Task: estimate the HSE06 result for CsK$_{3}$Au$_{2}$Sb$_{2}$ in Pm, no. 6.
Answer: theoretical E$_{gap}$ 1.38 eV

Task: estimate the PBEsol result for InVO$_{4}$-III (+1.6% uniaxial strain along [100]).
Answer: cell volume per atom 13.6 Å³/atom
Experimentally, unstrained InVO4 (Cmcm) has a volume of 13.53 Å³/atom (diffraction).

Q: What does BEEF-vdW give for FeCoAl$_{2}$ in Fm$\bar{3}$m, no. 225 (remark: without LO-TO splitting)?
A: The highest optical phonon frequency at Γ is 360 1/cm.

Task: estimate the r²SCAN result for W$_{2}$Cu in Fmmm, no. 69.
Answer: polycrystalline transverse sound velocity 2.300 km s⁻¹ and Debye temperature Θ$_{D}$ from the average sound velocity 314.6 K